DFT results

compound	space group	lab value	theory	remark	result
BaSrLu2O5	Cmcm, No. 63	-	r2SCAN meta-GGA	-	calculated E_gap 3.48 eV
matlockite-type strontium chloride fluoride	-	volume = 19.74 Å³/atom (diffraction)	DFT (PBE)	-	mean atomic volume 20.4 Å3/atom
chalcopyrite-type BeSiP2	-	-	r2SCANh	-	mean atomic volume 16.6 Å3/atom
Mn5Bi2Se2	P-3m1, No. 164	-	r2SCAN+rVV10	the magnetic order is undecided	magnetic moment 0.00 μB per atom